Calculated properties

Calculations on CuNb₃O₈ [No. 14] with BLYP yield a volume per atom of 12.4 A^3/atom. In experiments on it, the volume is 11.67 Å³/atom (diffraction).

With rev-vdW-DF2, we obtain for α-nickel(II) sulfide [No. 194] a second-order elastic constant C33 of 217 GPa, a second-order elastic constant C44 of 9.1 GPa and a second-order elastic constant C66 of 19.1 GPa.

With r²SCAN+D3, we obtain for tetragonal Heusler Rh₂FeSn a magnetic moment of 1.03 μB/atom. As measured, it has a saturation moment per atom of 0.76 μB (tetragonally distorted Heusler, from low-field study).

With HSEsol, we obtain for pyrochlore La2Hf2O7 [Fd-3m] a highest zone-centre mode frequency (LO/TO splitting included) of 775 cm^-1.